Simulation summary

crystal, symmetry, system, functional, remark, result, observed
α-germanium(II) selenide, -, -, LDA, -, volume 21.5 Å³/atom, volume 22.57 Å³/atom (diffraction)
HfRe2, P63/mmc, "(10-10) surface, 4.5 Å film", PBEsol, -, surface energy 3.30 J/m2, -
ordered Mg0.5Zn0.5O, P3m1, "neutral oxygen vacancy (next to 1 Mg and 3 Zn), 36-atom host supercell", MS2, -, computed widest gap near the Fermi level 2.183 eV; computed gap between filled and empty levels 2.183 eV, Mg0.5Zn0.5O (alloy): band gap 4.5 eV (film)
TiTaN2, P-3m1, "neutral titanium vacancy, 36-atom supercell, referenced to the pure elements", MACE-MPA-0 (machine-learned potential), -, formation energy 2.31 eV, -
gallium monoselenide, P-6m2, "isolated sheet, 2 layers thick", PBE+D3(BJ), -, electron affinity 3.95 eV, GaSe (phase not stated): electron affinity 3.35 eV
TiMoS2Te2, P3m1, "indium dopant on a titanium site, on 1 of 4 sublattice sites", rev-vdW-DF2, -, lattice constant a 3.440 Å; lattice constant c 13.23 Å; mean distance from the doped site to its 3 nearest neighbours 2.531 Å; change in volume per atom 2.015 %, -
silver cobaltite, R-3m, "(11-20) slab, slab thickness = 8.5 Å", r2SCAN, -, surface energy 1.67 J/m2, -
α-Ti3C2Si, -, -, PBEsol, -, density of states within about 0.4 eV of the Fermi level 0.297 states/eV per atom, -
TiVS4, P-3m1, "gallium dopant on a vanadium site, -2.4% biaxial strain in the (0001) plane, 1/4 doping", PBE+D3(BJ), -, density of states within about 0.4 eV of the Fermi level 0.390 states/eV per atom; spin polarisation near the Fermi level 13.16 %; largest spin moment on one atom 0.288 μB, -
InAl2P3, P3m1, "germanium dopant on an aluminum site (site 2 of 2), on 1 of 8 sublattice sites", LDA, "doubtful: the moment doesn't fit the electron count, so bands are partly filled on this k-mesh", computed widest gap near the Fermi level 0.209 eV; computed gap between filled and empty levels 0.000 eV, -
ordered Sc0.5Al0.5N, P4/mmm, "(110) slab, slab thickness = 8.7 Å", PBE, -, mean distance to the nearest neighbour 2.078 Å; distance between the film's outermost nuclei 6.591 Å; shortest distance between two atoms 1.982 Å, -
Sc2V, P-6m2, -, PET-OMat-S (machine-learned potential), -, volume 19.8 Å³/atom, -